anatase hafnium dioxide, P = 3 GPa by optB88-vdW → volume per atom 14.0 A^3/atom; vs measured: HfO2 (P21/c) at ambient pressure: volume = 11.53 Å³/atom (diffraction)